Q: What does GGA-PBE give for Ti2CS (P63/mmc, no. 194) (at 4 GPa)?
A: The density of states N(E) averaged over approximately E_F ± 0.2 eV is 0.258 states/eV per atom.

Task: estimate the revPBE result for nickeline (NiAs) (P63/mmc).
Answer: cell volume per atom 14.9 A^3/atom
When NiAs (P63/mmc) is measured, the volume is 14.07 Å³/atom (diffraction).

Task: estimate the HSE result for MoW3O12 (Pmm2, no. 25) (+3% [010] uniaxial strain) (remark: doubtful: it includes the strain energy of another functional's geometry).
Answer: strain energy E_s 14.13 meV/atom

Task: estimate the GLLB-SC result for ScGe2SbS5 (P3m1, no. 156).
Answer: hole effective mass m_h* harmonically averaged over directions 1.056 m_0